Simulation summary

## Mg2SnPbS2Se2 (Cm), -1% uniaxial strain along [001]
DFT (r2SCAN) results
a-axis length: 13.94 Å
cell length b: 3.970 Å
cell parameter along the c axis: 6.723 Å
D_calc: 5.368 g cm⁻³
average nearest-neighbour interatomic distance: 2.670 Å
distance from lead to the closest atom in its first coordination shell: 2.925 Å

## delafossite ScCuO2 (R-3m), -2.4% uniaxial strain along [0001]
DFT (r2SCAN) results
a-axis length: 3.254 Å
cell parameter along the c axis: 16.69 Å
D_calc: 4.575 g cm⁻³
average nearest-neighbour interatomic distance: 1.881 Å
distance from scandium to the closest atom in its first coordination shell: 2.118 Å
d_max from Sc to its first coordination shell: 2.118 Å
lab value: unstrained ScCuO2 (R-3m): a = 3.216, c = 17.089 Å (diffraction)